Mn3NiN (Pm-3m): theory against experiment

Volume
- calculated, PET-OMat-S (machine-learned potential): 11.34 Å³/atom
- calculated, PBEsol: 10.37 Å³/atom
- calculated, SevenNet-l3i5 (machine-learned potential): 11.3 Å³/atom
- expt.: 11.74 Å³/atom (diffraction)

Lattice constant a
- calculated, PBEsol: 3.729 Å
- expt.: 3.886 Å (cubic antiperovskite)
- expt.: 3.881 Å (295 K, neutron powder diffraction)